DFT results

[DFT (r2SCAN)] ZnTiO3 (P-1): a-axis lattice constant = 5.459 Å, lattice parameter b = 5.493 Å, lattice parameter c = 5.725 Å, crystal density = 3.795 g cm⁻³, average nearest-neighbor distance = 1.846 Å [experiment: ZnTiO3 (R-3): density 5.12 g/cm³ (298 K)]
[DFT-PBEsol] L12 Zn₃Nb (Pm-3m, cubic): a-axis lattice constant = 3.871 Å, crystal density = 8.276 g cm⁻³, average nearest-neighbor distance = 2.737 Å [experiment: a = 3.932 Å (Cu3Au type)]
[DFT (r2SCAN)] YAuAgGa (Imm2): a-axis lattice constant = 4.792 Å, lattice parameter b = 4.790 Å, lattice parameter c = 6.812 Å, crystal density = 9.843 g cm⁻³, average nearest-neighbor distance = 2.938 Å, mean bond length at the Ga site for 8-fold coordination = 2.939 Å
[DFT-PBEsol] Pt₂Co₃Fe (P2/m, monoclinic): a-axis lattice constant = 4.457 Å, lattice parameter b = 2.628 Å, lattice parameter c = 6.309 Å, crystal density = 14.00 g cm⁻³, average nearest-neighbor distance = 2.510 Å, conventional unit cell angle β = 91.91 °
[DFT (r2SCAN)] delafossite CoPdO₂, +1.6% biaxial strain parallel to (10-10): a-axis lattice constant = 2.810 Å, lattice parameter c = 18.04 Å, crystal density = 7.860 g cm⁻³, average nearest-neighbor distance = 1.928 Å, minimum distance from O to its nearest neighbors = 1.894 Å, d_max from O to its first coordination shell = 2.030 Å [experiment: unstrained CoPdO2 (3R delafossite, R-3m): a = 2.83, c = 17.745 Å (powder X-ray diffraction)]
[hybrid DFT (HSE06)] SnIn₂MgAs₄ (I-42m, tetragonal), +1.5% biaxial strain parallel to (001): a-axis lattice constant = 6.192 Å, lattice parameter c = 11.86 Å, crystal density = 4.908 g cm⁻³, average nearest-neighbor distance = 2.634 Å, minimum distance from Mg to its nearest neighbors = 2.638 Å, d_max from Mg to its first coordination shell = 2.638 Å
[DFT (r2SCAN)] Mg₂SiO₄ (Fd-3m, cubic): a-axis lattice constant = 8.052 Å, crystal density = 3.580 g cm⁻³, average nearest-neighbor distance = 1.778 Å, mean bond length at the Si site for 4-fold coordination = 1.665 Å [experiment: a = 8.06 Å (γ (spinel)), density 3.55 g/cm³ (γ spinel, 298 K, magnesium end-member)]
[DFT (r2SCAN)] MnNb₂Ta₂ (Fmmm, orthorhombic): a-axis lattice constant = 4.482 Å, lattice parameter b = 4.487 Å, lattice parameter c = 16.33 Å, crystal density = 12.19 g cm⁻³, average nearest-neighbor distance = 2.730 Å, mean bond length at the Mn site for 8-fold coordination = 2.692 Å
[hybrid DFT (HSE06)] ZnCd₃Se₃Te (Pm, monoclinic): a-axis lattice constant = 7.092 Å, lattice parameter b = 4.348 Å, lattice parameter c = 7.515 Å, crystal density = 5.497 g cm⁻³, average nearest-neighbor distance = 2.590 Å, conventional unit cell angle β = 90.28 °
[DFT (r2SCAN)] Ge2Si (I41/amd): a-axis lattice constant = 3.952 Å, lattice parameter c = 16.75 Å, crystal density = 4.401 g cm⁻³, average nearest-neighbor distance = 2.405 Å
[DFT-PBEsol] Sn3Si6C (Imm2), +2% biaxial strain in the (001) plane: a-axis lattice constant = 3.967 Å, lattice parameter b = 3.992 Å, lattice parameter c = 27.79 Å, crystal density = 4.050 g cm⁻³, average nearest-neighbor distance = 2.355 Å, minimum distance from C to its nearest neighbors = 2.140 Å
[DFT (r2SCAN)] RuMgO₄ (P2/c, monoclinic): a-axis lattice constant = 4.532 Å, lattice parameter b = 5.598 Å, lattice parameter c = 5.039 Å, crystal density = 4.924 g cm⁻³, average nearest-neighbor distance = 1.885 Å, conventional unit cell angle β = 92.22 °
[r2SCAN+rVV10] TaSnTiS₆ (P3m1, trigonal): a-axis lattice constant = 3.485 Å, lattice parameter c = 17.64 Å, crystal density = 4.832 g cm⁻³, average nearest-neighbor distance = 2.484 Å
[DFT-PBEsol] Al₂CuNiPt₂Ti₂ (P-4m2, tetragonal): a-axis lattice constant = 4.291 Å, lattice parameter c = 6.054 Å, crystal density = 9.863 g cm⁻³, average nearest-neighbor distance = 2.617 Å, minimum distance from Ni to its nearest neighbors = 2.608 Å, d_max from Ni to its first coordination shell = 2.623 Å
[DFT (r2SCAN)] ZnCuTiMg (F-43m, cubic), pressurized to 15 GPa: a-axis lattice constant = 5.989 Å, crystal density = 6.218 g cm⁻³, average nearest-neighbor distance = 2.593 Å, minimum distance from Mg to its nearest neighbors = 2.593 Å, d_max from Mg to its first coordination shell = 2.593 Å, volumetric strain = -10.82 %
[DFT (r2SCAN)] Ni₂Ge (P6₃/mmc, hexagonal), +2% biaxial strain parallel to (0001): a-axis lattice constant = 4.059 Å, lattice parameter c = 4.969 Å, crystal density = 8.899 g cm⁻³, average nearest-neighbor distance = 2.391 Å, minimum distance from Ge to its nearest neighbors = 2.344 Å, d_max from Ge to its first coordination shell = 2.653 Å [experiment: unstrained Ni2Ge (B8_1, P63/mmc): a = 3.934, c = 5.056 Å]
[DFT (r2SCAN)] Y₂N (P-3m1, trigonal): a-axis lattice constant = 3.514 Å, lattice parameter c = 5.964 Å, crystal density = 4.994 g cm⁻³, average nearest-neighbor distance = 2.425 Å
[DFT (r2SCAN)] TiIn₂CaO₆ (R3, rhombohedral), pressurized to 3 GPa: a-axis lattice constant = 5.424 Å, lattice parameter c = 14.40 Å, crystal density = 5.617 g cm⁻³, average nearest-neighbor distance = 2.030 Å, minimum distance from O to its nearest neighbors = 1.932 Å, d_max from O to its first coordination shell = 2.220 Å
[DFT (r2SCAN)] ZnHf₂N (P6₃/mmc, hexagonal), pressurized to 4.5 GPa: a-axis lattice constant = 3.194 Å, lattice parameter c = 13.68 Å, crystal density = 11.99 g cm⁻³, average nearest-neighbor distance = 2.379 Å, minimum distance from Zn to its nearest neighbors = 2.858 Å, d_max from Zn to its first coordination shell = 3.194 Å
[DFT (r2SCAN)] PtGeTe (P213): a-axis lattice constant = 6.296 Å, crystal density = 10.52 g cm⁻³, average nearest-neighbor distance = 2.580 Å, mean bond length at the Te site for 4-fold coordination = 2.692 Å
[DFT (r2SCAN)] PdPt2Bi2 (R-3m), -2% biaxial strain in the (0001) plane: a-axis lattice constant = 4.115 Å, lattice parameter c = 21.52 Å, crystal density = 14.44 g cm⁻³, average nearest-neighbor distance = 2.743 Å, minimum distance from Bi to its nearest neighbors = 2.713 Å, d_max from Bi to its first coordination shell = 2.859 Å
[rVV10] Hg₃S₂Se (C2, monoclinic): a-axis lattice constant = 7.463 Å, lattice parameter b = 4.266 Å, lattice parameter c = 9.769 Å, crystal density = 7.953 g cm⁻³, average nearest-neighbor distance = 2.461 Å, mean bond length at the Hg site for 2-fold coordination = 2.484 Å
[DFT-PBEsol] CaLi₄Sb₂ (R-3m, rhombohedral): a-axis lattice constant = 4.635 Å, lattice parameter c = 23.98 Å, crystal density = 3.477 g cm⁻³, average nearest-neighbor distance = 2.801 Å
[DFT-PBEsol] B3 BeSe: a-axis lattice constant = 5.142 Å, crystal density = 4.299 g cm⁻³, average nearest-neighbor distance = 2.226 Å, mean bond length at the Be site for 4-fold coordination = 2.226 Å [experiment: a = 5.14 Å (cF8), density 4.315 g/cm³ (sphalerite)]
[hybrid DFT (HSE06)] SrAg2Te2 (Fmmm): a-axis lattice constant = 4.299 Å, lattice parameter c = 15.13 Å, crystal density = 6.634 g cm⁻³, average nearest-neighbor distance = 3.039 Å, mean bond length at the Ag site for 8-fold coordination = 2.977 Å
[DFT (r2SCAN)] Sc₂S₃ (R-3, rhombohedral): a-axis lattice constant = 6.424 Å, lattice parameter c = 18.25 Å, crystal density = 2.842 g cm⁻³, average nearest-neighbor distance = 2.549 Å [experiment: Sc2S3 (orthorhombic, Fddd): density 2.91 g/cm³ (298 K)]
[hybrid DFT (HSE06)] Ti2Pt2InSb (I-42d): a-axis lattice constant = 6.163 Å, lattice parameter c = 12.37 Å, crystal density = 10.21 g cm⁻³, average nearest-neighbor distance = 2.660 Å, mean bond length at the Sb site for 4-fold coordination = 2.647 Å
[DFT (r2SCAN)] Rb2PdS2 (Immm): a-axis lattice constant = 3.652 Å, lattice parameter b = 7.366 Å, lattice parameter c = 9.847 Å, crystal density = 4.281 g cm⁻³, average nearest-neighbor distance = 2.786 Å, mean bond length at the S site for 2-fold coordination = 2.390 Å
[hybrid DFT (HSE06)] delafossite CuLaO₂ (R-3m, rhombohedral): a-axis lattice constant = 3.835 Å, lattice parameter c = 17.04 Å, crystal density = 5.383 g cm⁻³, average nearest-neighbor distance = 1.967 Å, minimum distance from La to its nearest neighbors = 2.442 Å, d_max from La to its first coordination shell = 2.442 Å [experiment: a = 3.833, c = 17.092 Å (delafossite)]
[hybrid DFT (HSE06)] Bi₂Mg₂Sr (I4/mmm, tetragonal): a-axis lattice constant = 4.562 Å, lattice parameter c = 14.90 Å, crystal density = 5.934 g cm⁻³, average nearest-neighbor distance = 3.106 Å, minimum distance from Sr to its nearest neighbors = 3.719 Å, d_max from Sr to its first coordination shell = 3.719 Å
[DFT (r2SCAN)] BaCaTe2 (R-3m): a-axis lattice constant = 4.750 Å, lattice parameter c = 23.36 Å, crystal density = 4.722 g cm⁻³, average nearest-neighbor distance = 3.310 Å
[DFT (r2SCAN)] Zn₂CdSSe₂ (Cm, monoclinic): a-axis lattice constant = 13.44 Å, lattice parameter b = 4.020 Å, lattice parameter c = 5.744 Å, crystal density = 5.115 g cm⁻³, average nearest-neighbor distance = 2.416 Å, conventional unit cell angle β = 115.0 °